| crystal | symmetry | case | method | result | experiment |
|---|---|---|---|---|---|
| ordered WSe0.25Te1.75 | P3m1 | - | HSE06@PBE | theoretical bandgap 1.04 eV | - |
| L10 FePd | - | pressure: 1.5 GPa | WC | magnetic moment 1.65 Bohr magnetons per atom | Fe0.5Pd0.5 (alloy, Fm-3m) at ambient pressure: saturation moment per atom 1.586 μB |